DFT results

| crystal | symmetry | method | remark | result | observed |
|---|---|---|---|---|---|
| HI$_6$Np | C2/m | r2SCAN+rVV10 | - | m$_e$* 3.80 m_e | - |
| RbCdMnBr$_5$ (rubidium cadmium manganese bromide) | C2/c | HSE06 | - | highest Mn on-site moment magnitude within atom-centered spheres 4.43 μ_B | - |
| Sc4GaO | Cmcm | r²SCAN | - | 450 nm reflectance 48 %; 550 nm reflectance 50 %; 633 nm reflectance 53 %; 650 nm reflectance 53 % | - |
| YbGa2H2 | P-3m1 | r²SCAN | - | 450 nm reflectance 44 %; 550 nm reflectance 43 %; 633 nm reflectance 42 %; 650 nm reflectance 41 % | - |
| intermetallic CuAg$_5$Ga$_4$ | C2/m | r²SCAN | - | abs. cross section per particle volume (small sphere in water, 400–700 nm) 10 μm²/μm³; abs. cross section per particle volume (small sphere in water, 700–1350 nm) 2.3 μm²/μm³ | - |
| C$_7$H$_5$CdN$_3$S$_2$ | P2$_1$/c | r2SCAN+rVV10 | - | hole effective mass along b 4.9 m_e; m* of holes at 25° from the normal to (100) 7.4 m_e; effective mass of holes in a direction inclined at 4° to [10$\bar{1}$] 23 m_e | - |
| HfZrTa$_2$Si$_2$ (hafnium zirconium tantalum silicide) | I4mm | r²SCAN | - | minimum Ta–Ta interatomic distance 2.71 Å; NN Ta–Si separation 2.73 Å; NN Zr–Si separation 2.77 Å; NN Hf–Si separation 2.78 Å | - |
| intermetallic MnNi$_4$ | I4/m | r²SCAN | - | rigidity modulus 90.3 GPa; modulus of elasticity 234 GPa; transverse contraction ratio 0.29; density 8.66 g/cm³; bulk modulus B 188 GPa; universal elastic anisotropy index 1.1 | MnNi4 (alloy, Fm-3m): Young's modulus 191 GPa (nanoindentation) |
| Na$_4$CoBr$_6$ (sodium cobalt bromide) | Cc | r2SCAN+U+rVV10 | - | E$_f$ -1.4 eV atom⁻¹ | - |
| intermetallic ScHfCuGa | F$\bar{4}$3m | r²SCAN | - | Sc 3d orbital occupancy per atom 1.9; Sc 3d-band center vs. E$_F$ (occupied states) -1.91 eV; Hf 5d orbital occupancy per atom 3.2; Hf 5d-band center vs. E$_F$ (occupied states) -2.18 eV; Cu 3d orbital occupancy per atom 9.7; Cu 3d-band center vs. E$_F$ (occupied states) -3.33 eV | - |
| TaNb$_2$Se$_4$ (tantalum niobium selenide) | C2/m | r²SCAN | - | mean atomic volume 20 Å³/atom | - |
| Ce$_2$FeIr$_3$Si$_4$ (cerium iron iridium silicide) | P$\bar{4}$m2 | r²SCAN | - | density of states at the Fermi level with spin-orbit coupling 0.48 per eV per atom | - |
| intermetallic LaPdAgAu | R3m | r²SCAN | - | real relative permittivity (n² − k²) at 633 nm -2.8; imaginary dielectric function ε$_2$(633 nm) 11 | - |
| intermetallic Cu$_5$ZnAl$_2$ | I4$_1$/amd | r²SCAN | - | E$_f$ -0.2 eV atom⁻¹ | - |
| AsBaN | C2/m | r2SCAN+rVV10 | - | real relative permittivity (n² − k²) at 633 nm 3.1; imaginary dielectric function ε$_2$(633 nm) 3.4 | - |
| intermetallic ErNiAl$_4$ | Cmcm | r²SCAN | - | plasma energy ħω_p 4.45 eV; root-mean-square Fermi velocity 6.16 ×10⁵ m/s; product of resistivity and mean free path 16.5 ×10⁻¹⁶ Ω m²; min. plasma freq. 2.86 eV; ω$_p$,max 5.28 eV; ρ$_{0λ}$ along the best axis 12.1 ×10⁻¹⁶ Ω m² | - |
| La3NiRh6Pt2 | R-3m | r²SCAN | - | mean Bader basin volume V$_{Bader}$ of La 19.6 Å3; mean Bader basin volume V$_{Bader}$ of Ni 14.0 Å3; mean Bader basin volume V$_{Bader}$ of Rh 17.6 Å3; mean Bader basin volume V$_{Bader}$ of Pt 18.6 Å3 | - |
| ordered Ta$_{0.625}$Nb$_{0.375}$ | P4/mmm | r²SCAN | - | ρλ product along the least favorable axis 5.72 ×10⁻¹⁶ Ω m² | - |
| Mg4ZnGa2 | R-3m | r²SCAN | - | λ$_{dip}$ (reflectance) 440 nm; R at the reflectance dip 72 % | - |
| intermetallic La$_4$CoAg$_3$ | P4/mmm | r²SCAN | - | La 5d PDOS at E$_F$ (states/eV/La atom) 1.09; La 4f PDOS at E$_F$ (states/eV/La atom) 0.12; Co 3d PDOS at E$_F$ (states/eV/Co atom) 0.37; Ag 4d PDOS at E$_F$ (states/eV/Ag atom) 0.079 | - |
| MoS$_2$ (molybdenum(IV) sulfide) | P$\bar{6}$m2 | HSE06 | - | calculated E$_g$ (direct) 2.14 eV; bandgap calculated with spin–orbit coupling (SOC) 1.76 eV | - |
| MnPdAs (manganese palladium arsenide) | P$\bar{6}$2m | r²SCAN | - | imaginary part of the interband dielectric function at 3 eV 14; imaginary part of the interband dielectric function at 5 eV 7.0 | - |
| intermetallic TiMn$_2$Co | F$\bar{4}$3m | r²SCAN | - | 450 nm reflectance 54 %; 550 nm reflectance 58 %; 633 nm reflectance 58 %; 650 nm reflectance 58 % | - |
| As$_2$Cs$_4$S$_5$ | Cm | r2SCAN+rVV10 | - | hole effective mass at 2° from the normal to the ab plane 4.7 m_e; hole effective mass along b 7.4 m_e; m$_h$* (2° from a) 9.7 m_e | - |
| B$_2$Cr$_2$Si | Cmmm | r²SCAN | metallic, and in good metals electrons carry most of the heat | κ$_e$ at 300 K (Wiedemann–Franz, PBEsol) 48 W/(m K); B/G 1.72; compressional wave velocity 9.40 km s⁻¹; shear wave velocity 5.38 km s⁻¹; average acoustic velocity 5.97 km s⁻¹; Θ$_D$ 863 K; theoretical minimum κ$_L$ 2.6 W/(m K) | - |
| O$_9$P$_3$Sb | Cc | r²SCAN | - | E$_f$ -2.1 eV atom⁻¹ | - |
| NiCrTe$_4$ (nickel chromium telluride) | P2/m | r2SCAN+rVV10 | - | plasma energy ħω_p 3.06 eV; root-mean-square Fermi velocity 5.14 ×10⁵ m/s; product of resistivity and mean free path 29.2 ×10⁻¹⁶ Ω m²; min. plasma freq. 2.23 eV; ω$_p$,max 3.85 eV; ρ$_{0λ}$ along the best axis 19.2 ×10⁻¹⁶ Ω m² | - |
| HfTiGa2 | P4/mmm | r²SCAN | - | mean Bader basin volume V$_{Bader}$ of Hf 16.1 Å3; mean Bader basin volume V$_{Bader}$ of Ti 12.2 Å3; mean Bader basin volume V$_{Bader}$ of Ga 19.5 Å3 | - |
| C$_4$H$_{20}$MnN$_2$O$_{10}$S$_2$ | P$\bar{1}$ | r2SCAN+U+rVV10 | - | m$_e$* at 15° from a 0.98 m_e; m$_e$* (14° from [001]) 2.2 m_e; effective mass of electrons (11° from the normal to the a–c plane) 5.0 m_e | - |
| intermetallic CaFe$_4$Sn$_6$ | Fmm2 | r²SCAN | - | magnetic moment 0.0 μB/atom | - |
| MnNb$_2$S$_6$ (manganese niobium sulfide) | C2/m | r2SCAN+rVV10 | - | stiffness coefficient c$_{11}$ 41.1 GPa; stiffness coefficient c$_{12}$ 9.4 GPa; stiffness coefficient c$_{13}$ 16.4 GPa; stiffness coefficient c$_{22}$ 195 GPa; stiffness coefficient c$_{23}$ 26.8 GPa; stiffness coefficient c$_{33}$ 170 GPa | - |
| NiSO$_3$·6H$_2$O | R3 | r2SCAN+U+rVV10 | - | Curie temperature T$_C$ 0.29 K; T$_{MF}$ 0.42 K; Weiss constant θ 0.42 K; magnon bandwidth 0.22 meV; spin-wave stiffness 0.57 meV Å²; A$_{ex}$ 0.00 pJ/m | - |